Computed values

Cu5AgPt2 (Cmmm, #65), -1.5% (010) biaxial strain by SevenNet-l3i5 (machine-learned potential) -> volume 13.5 A^3/atom
MnP-type nickel monosilicide, external pressure of 4 GPa by PBEsol -> volume 11.6 A^3/atom [lab value: NiSi (Pnma) at ambient pressure: volume = 12.09 Å³/atom (diffraction)]
Rb4SnO4 (P-1), +3% uniaxial strain along [100] by PBE -> volume 23.9 A^3/atom [lab value: unstrained Rb4SnO4 (P-1): volume = 22.45 Å³/atom (293 K, diffraction)]
WO3 (tungsten trioxide) (P-421m, #113) by r2SCAN -> volume 13.9 A^3/atom [lab value: WO3 (P21/c): volume = 13.24 Å³/atom (diffraction)]
Co3Mo3Nb2 (Amm2, #38) by PBE -> volume 14.5 A^3/atom
Al3CuNiCo (Cmcm, #63), external pressure of 6 GPa by r2SCAN -> volume 11.8 A^3/atom
1T-hafnium diselenide, external pressure of 1 GPa by r2SCAN+rVV10 -> volume 24.5 A^3/atom
ZrHfPb2O6 (P4/mmm, #123) by PBEsol -> volume 14.1 A^3/atom
TiN (titanium nitride), external pressure of 9 GPa by PET-OMAD-S (machine-learned potential) -> volume 9.0 A^3/atom [lab value: TiN (Fm-3m) at ambient pressure: volume = 9.49 Å³/atom (diffraction)]
Al2GaPAs2 (Cm, #8) by PBE -> volume 22.6 A^3/atom
BaN2 (C2/c) by r2SCAN -> volume 18.5 A^3/atom [lab value: volume = 18.37 Å³/atom (295 K, diffraction)]
GeSiO4 (Cmmm, #65), uniaxial [001] strain of -2% by PBE+D3(BJ) -> volume 8.7 A^3/atom
Cu5W (P6322, #182) by CHGNet 0.3.0 (machine-learned potential) -> volume 12.6 A^3/atom
Ti2SiGe (C2/m), -1% biaxial strain in the (001) plane by PET-MAD-S 1.6 (machine-learned potential) -> volume 15.0 A^3/atom
Ni3Co3FeMn (R-3m, #166), -1.5% (0001) biaxial strain by PBEsol -> volume 10.4 A^3/atom
SnSi2Ge3 (Imm2, #44), uniaxial [001] strain of +1% by PBEsol -> volume 23.6 A^3/atom
PbSnO3 (lead metastannate) (Amm2, #38) by r2SCAN -> volume 13.8 A^3/atom [lab value: PbSnO3 (Fd-3m): volume = 15.39 Å³/atom (diffraction)]
InP2N3 (Cm, #8) by PBE -> volume 14.9 A^3/atom
Ti2WNbRu4 (Pmmm) by PET-MAD-S 1.6 (machine-learned potential) -> volume 14.9 A^3/atom
SnSc2CdO6 (P-6m2, #187) by LDA -> volume 12.6 A^3/atom
Na2GeO2 (C2/c) by MACE-MPA-0 (machine-learned potential) -> volume 17.1 A^3/atom
Al8AsP3Sb4 (R3m, #160), external pressure of 3 GPa by PBEsol -> volume 23.9 A^3/atom
Pb4S3Se (R-3m, #166) by MACE-MPA-0 (machine-learned potential) -> volume 28.0 A^3/atom
Sn2Sb2O5 (P-3m1, #164) by r2SCAN+rVV10 -> volume 15.7 A^3/atom